With r2SCAN, we obtain for UPd5Al2 [I4/mmm] a cell volume per atom of 16.1 Å³/atom.
With r2SCAN, we obtain for Co3Ti [Fm-3m] a cell volume per atom of 12.1 Å³/atom. Experiment gives Co3Ti (Pm-3m) a volume of 11.38 Å³/atom (diffraction).
Calculations on Bi3NiCo2La9 [P-3m1] (+1.2% uniaxial strain along [1-100]) with PET-MAD-S 1.6 (machine-learned potential) yield a cell volume per atom of 30.4 Å³/atom.
Calculations on Bi2MnPb3O9 [P-3m1] with TM yield a cell volume per atom of 14.4 Å³/atom.
Calculations on Pt3Ti3Si2Ge [P-6] with PBEsol yield a cell volume per atom of 14.8 Å³/atom.
With PET-OMat-S+D3(BJ) (machine-learned potential), we obtain for MgBa5Te5S [Cm] a cell volume per atom of 38.5 Å³/atom.
With PBEsol, we obtain for Hg2PbSSe2 [P3m1] a cell volume per atom of 23.6 Å³/atom.
Calculations on Be5Cd3Te8 [R3m] with PBEsol yield a cell volume per atom of 26.4 Å³/atom.
Calculations on Cs2InSb [P21/m] with HSE06 yield a cell volume per atom of 50.0 Å³/atom.
Calculations on RhHfP [Pnma] with SevenNet-0 (machine-learned potential) yield a cell volume per atom of 15.3 Å³/atom.
Calculations on CdAs2 [I4122] (+1.6% biaxial strain in the (100) plane) with PET-OMAD-S (machine-learned potential) yield a cell volume per atom of 25.0 Å³/atom.
With PBEsol, we obtain for Fe2Ni7 [P-62m] (+1.2% biaxial strain in the (10-10) plane) a cell volume per atom of 10.8 Å³/atom.
With PBEsol, we obtain for Ni2WTiSi2 [P21/m] a cell volume per atom of 12.6 Å³/atom.
With PET-OMat-S (machine-learned potential), we obtain for LaYRh2In4 [C2/m] (at 4.5 GPa) a cell volume per atom of 21.8 Å³/atom.
With PBEsol, we obtain for PtIrRuMo3 [Amm2] (at 8 GPa) a cell volume per atom of 14.3 Å³/atom.
With SevenNet-l3i5 (machine-learned potential), we obtain for Pt6CrNb [P4/mmm] a cell volume per atom of 15.7 Å³/atom.
Calculations on In3Al2P2Sb3 [R3m] (+2.4% uniaxial strain along [1-100]) with PET-OMat-S (machine-learned potential) yield a cell volume per atom of 30.1 Å³/atom.
Calculations on Ga2SrAs2 [P63/mmc] with optB88-vdW yield a cell volume per atom of 25.4 Å³/atom.
Calculations on NiAs-type ScTe (-2.4% uniaxial strain along [11-20]) with MACE-MPA-0 (machine-learned potential) yield a cell volume per atom of 25.3 Å³/atom.
With PBEsol, we obtain for Ni6Nb7 mu phase (+2% uniaxial strain along [1-100]) a cell volume per atom of 14.1 Å³/atom.
With CHGNet 0.3.0 (machine-learned potential), we obtain for IrSn4 [Ccce] (-2.4% biaxial strain in the (010) plane) a cell volume per atom of 23.9 Å³/atom. In experiments on unstrained IrSn4 (I41/acd), the volume is 22.66 Å³/atom (diffraction).
With vdW-DF2, we obtain for Ag2SiSe2S [Cmc21] a cell volume per atom of 26.3 Å³/atom.
With optB88-vdW, we obtain for Al5Ni2Co2Rh [P4/mmm] a cell volume per atom of 12.1 Å³/atom.
Calculations on Mn2NiMoO6 [R3] (at 2 GPa) with SevenNet-l3i5 (machine-learned potential) yield a cell volume per atom of 11.3 Å³/atom.